Simulation summary

- W2CoB2 (Immm): PET-OMAD-S (machine-learned potential) atomic volume 10.1 Å³ per atom; vs observed: volume 10.26 Å³/atom (diffraction)
- SiGe<sub>3</sub>O<sub>8</sub> (P2/m): PBEsol atomic volume 9.0 Å³ per atom
- GaAl<sub>2</sub>BP<sub>4</sub> (P3m1), biaxial ε<sub>∥</sub> = +1.5%, (0001) plane: optPBE-vdW atomic volume 19.2 Å³ per atom
- Fe<sub>3</sub>Sn<sub>2</sub>Pb (P-6m2): BEEF-vdW atomic volume 19.5 Å³ per atom
- MgZrZn (P4/nmm): HSE06 atomic volume 19.8 Å³ per atom
- Al5As2Sb3 (R-3m), -2% biaxial strain in the (11-20) plane: HSE06 atomic volume 20.7 Å³ per atom
- YZr<sub>2</sub>Rh<sub>3</sub> (P4/mmm): PBEsol atomic volume 18.1 Å³ per atom
- SrGa<sub>2</sub>P<sub>2</sub> (P6<sub>3</sub>/mmc): optPBE-vdW atomic volume 23.1 Å³ per atom